DFT results

formula & symmetry & system & measured & theory & remark & highest phonon wavenumber at q = 0 (without LO–TO splitting) [cm⁻¹] \\
\hline
zinc-blende GaN & F-43m & - & highest zone-centre phonon 552 cm⁻¹ & PBE & without LO-TO splitting & 516 \\
zinc-blende CdTe & F-43m & +2.4% uniaxial strain along [001] & unstrained CdTe (F-43m): highest zone-centre phonon 141 cm⁻¹ (Raman scattering) & PET-OMat-S+D3(BJ) (machine-learned potential) & without LO-TO splitting & 142 \\